Simulation summary

Crystal, Symmetry, Case, Method, Remark, Result, experimental value
Tl2CdSiTe4, I-42m, -, HSE06, -, cell length a 8.573 Å; c lattice constant 7.123 Å; mass density 6.723 g/cm^3; average nearest-neighbor distance 2.827 Å; average distance from Cd to its 4 nearest neighbors 2.864 Å, "a = 8.412, c = 7.029 Å (powder, X-ray diffraction), density 7.075 g/cm³ (tetragonal, X-ray density)"
KNaZnCdBiSb, Cm, -, r2SCAN, -, cell length a 8.188 Å; lattice constant b 4.735 Å; c lattice constant 9.287 Å; mass density 5.264 g/cm^3; average nearest-neighbor distance 2.977 Å; average distance from Cd to its 7 nearest neighbors 3.047 Å, -
wurtzite BP, P63mc, -, r2SCAN, -, cell length a 3.188 Å; c lattice constant 5.290 Å; mass density 2.981 g/cm^3; average nearest-neighbor distance 1.957 Å; shortest interatomic distance 1.957 Å, "BP (cubic, F-43m): density 2.97 g/cm³ (theoretical density)"
Ba2Cu2CoO2S2, I4/mmm, -, r2SCAN, -, cell length a 4.004 Å; c lattice constant 19.39 Å, "a = 4.064, c = 18.887 Å (298 K, time-of-flight neutron powder diffraction)"
La2CoAlO6, R-3, "substitutional Mg impurity at the Co site, site fraction 1/4", r2SCAN, -, cell length a 5.469 Å; c lattice constant 13.18 Å; average bond length at the dopant site (6 nearest neighbors) 2.036 Å; relative variation of the volume per atom 4.334 %, -
double perovskite Cs2NaCeCl6, -, -, PBEsol, -, cell length a 10.86 Å, "a = 10.946 Å (cubic elpasolite, 300 K)"
Ti7VSi8, Pmmm, -, r2SCAN, -, cell length a 4.152 Å; lattice constant b 7.192 Å; c lattice constant 7.587 Å, -
rock-salt potassium hydride, -, "substitutional Na impurity at the K site, site fraction 1/16", r2SCAN, -, cell length a 5.607 Å; average bond length at the dopant site (6 nearest neighbors) 2.654 Å; relative variation of the volume per atom -2.440 %, -
Ga6NP3As2, Pm, -, r2SCAN, -, cell length a 6.581 Å; lattice constant b 3.806 Å; c lattice constant 9.267 Å; mass density 4.830 g/cm^3; average nearest-neighbor distance 2.241 Å; β angle of the conventional unit cell 90.34 deg, -
Fe2Zr3Si4, C2/m, "Hf substituting for Zr (13-fold site), 1 in 9", r2SCAN, -, cell length a 9.858 Å; lattice constant b 3.912 Å; c lattice constant 7.522 Å; average bond length at the dopant site (13 nearest neighbors) 2.853 Å; relative variation of the volume per atom -0.331 %, -
Mn4FeNi15, P4/mmm, "substitutional Co impurity at the Ni site (site 4 of 6), with 3.33% cobalt", PBEsol, -, cell length a 3.495 Å; c lattice constant 17.56 Å; average bond length at the dopant site (12 nearest neighbors) 2.474 Å; relative variation of the volume per atom -0.230 %, -
IrSbAs, P21/c, -, r2SCAN, -, cell length a 6.383 Å; lattice constant b 6.344 Å; c lattice constant 6.441 Å; mass density 10.81 g/cm^3; average nearest-neighbor distance 2.526 Å; β angle of the conventional unit cell 113.6 deg, "density 11.04 g/cm³ (arsenopyrite, 298 K)"
Ta2AuAl, Immm, "substitutional Pt impurity at the Au site, site fraction 1/9", r2SCAN, -, cell length a 3.999 Å; lattice constant b 3.804 Å; c lattice constant 8.784 Å; average bond length at the dopant site (12 nearest neighbors) 2.856 Å; relative variation of the volume per atom -0.341 %, -
Tl2PtCl4Br2, I4/mmm, -, r2SCAN, -, cell length a 7.073 Å; c lattice constant 10.05 Å, -
chalcopyrite CuGaTe2, I-42d, "Bi substituting for Cu, 1 in 8", r2SCAN, -, cell length a 6.129 Å; c lattice constant 12.27 Å; average bond length at the dopant site (4 nearest neighbors) 3.041 Å; relative variation of the volume per atom 5.408 %, -
CaSn2BiSb, P21/m, -, PBEsol, "doubtful: the k-mesh, or the interpolation on it, may be too coarse", cell length a 4.726 Å; lattice constant b 4.534 Å; c lattice constant 13.15 Å, -